First-principles data

Formula; Symmetry; System; lab value; Theory; Result
ordered In0.5Ga0.5N; R3m; -; -; PBEsol on HSE06 bands with spin–orbit coupling; "spherically averaged electron mobility μ_n (300 K) 2591 cm2/V·s; μ_e,ab (300 K) 2488 cm2/V·s; electron mobility (∥ c, 300 K) 2797 cm2/V·s; electron mobility along the stress direction at 300 K 2797 cm2/V·s; average electron mobility perpendicular to the stress at 300 K 2488 cm2/V·s; direction-averaged hole drift mobility at 300 K 85.50 cm2/V·s"
wurtzite gallium mononitride; P63mc; -; electron mobility = 900 cm²/(V s) (bulk material), electron mobility = 0.1 m²/(V s) (wurtzite, 300 K), electron mobility = 900 cm²/(V s) (2H, 300 K, donor density 1e16 cm-3), hole mobility = 30 cm²/(V s) (wurtzite, 300 K); PBEsol on HSE06 bands with spin–orbit coupling; "spherically averaged electron mobility μ_n (300 K) 1620 cm2/V·s; μ_e,ab (300 K) 1679 cm2/V·s; electron mobility (∥ c, 300 K) 1502 cm2/V·s; directionally averaged electron mobility in the plane of the applied strain at T = 300 K 1590 cm2/V·s; electron drift mobility at 300 K, perpendicular to the strain plane 1679 cm2/V·s; direction-averaged hole drift mobility at 300 K 59.57 cm2/V·s"
ordered In0.5Al0.5N; R3m; (0001) biaxial strain, ε = +1.5%; -; PBEsol on HSE06 bands with spin–orbit coupling; "spherically averaged electron mobility μ_n (300 K) 1350 cm2/V·s; directionally averaged electron mobility in the plane of the applied strain at T = 300 K 1330 cm2/V·s; electron drift mobility at 300 K, perpendicular to the strain plane 1388 cm2/V·s; direction-averaged hole drift mobility at 300 K 53.49 cm2/V·s; average hole mobility in the strained plane at 300 K 72.68 cm2/V·s; hole mobility μ_h normal to the plane of strain at 300 K 15.11 cm2/V·s"
ordered Ga0.5Al0.5N; P3m1; -; "Ga0.5Al0.5N (alloy, P63mc): electron mobility = 74 cm²/(V s) (film, 4.4e+18 carriers per cm³, n-type, Si-In co-doped), electron mobility = 33.6 cm²/(V s) (film, doped, 1.4e+18 carriers per cm³, 295 K, Hall mobility, van der Pauw Hall effect); Ga0.5Al0.5N (alloy, wurtzite, P63mc): hole mobility = 2.7 cm²/(V s) (film, 2.2e+17 carriers per cm³, p-type, Mg-doped, on AlN/sapphire template)"; PBEsol on HSE06 bands with spin–orbit coupling; "spherically averaged electron mobility μ_n (300 K) 1053 cm2/V·s; μ_e,ab (300 K) 1131 cm2/V·s; electron mobility (∥ c, 300 K) 895.0 cm2/V·s; direction-averaged hole drift mobility at 300 K 40.62 cm2/V·s; hole mobility in the ab plane at 300 K 50.59 cm2/V·s; c-axis μ_p at 300 K 20.67 cm2/V·s"